| formula | space group | system | functional | result | experiment |
|---|---|---|---|---|---|
| HfSnO₄ | Cmmm | - | r2SCAN meta-GGA | a-axis lattice constant 6.779 angstrom; b-axis lattice constant 6.831 angstrom; unit-cell parameter c 3.201 angstrom; calculated density 8.091 g/cm3; mean NN distance 2.070 angstrom; average distance from Hf to its 6 nearest neighbors 2.083 angstrom | - |
| ordered In₀.₅Ga₀.₅BN₂ | I4̄2m | - | r2SCAN meta-GGA | a-axis lattice constant 4.088 angstrom; unit-cell parameter c 8.834 angstrom; calculated density 5.899 g/cm3; mean NN distance 1.750 angstrom; minimum first-shell distance around Ga 1.939 angstrom; maximum distance from Ga to its first-shell neighbors 1.939 angstrom | - |
| IrF₃ | R3̄c | - | r2SCAN meta-GGA | a-axis lattice constant 4.944 angstrom; unit-cell parameter c 13.78 angstrom; calculated density 8.511 g/cm3; mean NN distance 2.019 angstrom; average distance from Ir to its 6 nearest neighbors 2.019 angstrom | a = 4.93, c = 13.83 Å (diffraction) |
| Ti3Sb | Pm-3n | - | r2SCAN meta-GGA | a-axis lattice constant 5.201 angstrom; calculated density 6.263 g/cm3; mean NN distance 2.677 angstrom | a = 5.217 Å (A15) |
| B₃P₂Sb | P3m1 | +1% biaxial strain in the (0001) plane | r2SCAN meta-GGA | a-axis lattice constant 3.417 angstrom; unit-cell parameter c 8.303 angstrom; calculated density 4.276 g/cm3; mean NN distance 2.000 angstrom; minimum first-shell distance around P 1.923 angstrom; maximum distance from P to its first-shell neighbors 2.071 angstrom | - |
| BiAlF₆ | R3̄ | at 12 GPa | HSE06 hybrid DFT | a-axis lattice constant 4.807 angstrom; unit-cell parameter c 13.73 angstrom; calculated density 6.346 g/cm3; mean NN distance 1.833 angstrom; minimum first-shell distance around Bi 2.245 angstrom; maximum distance from Bi to its first-shell neighbors 2.245 angstrom | - |
| PdPt2Sb2 | R-3m | -2% uniaxial strain along [1-100] | r2SCAN meta-GGA | a-axis lattice constant 3.983 angstrom; unit-cell parameter c 21.34 angstrom; calculated density 12.37 g/cm3; mean NN distance 2.652 angstrom; minimum first-shell distance around Pd 2.795 angstrom; maximum distance from Pd to its first-shell neighbors 2.813 angstrom | - |
| Mg₅Gd | P2/m | - | GGA-PBEsol | a-axis lattice constant 4.662 angstrom; b-axis lattice constant 4.783 angstrom; unit-cell parameter c 6.928 angstrom; calculated density 3.180 g/cm3; mean NN distance 3.134 angstrom; average distance from Gd to its 12 nearest neighbors 3.280 angstrom | - |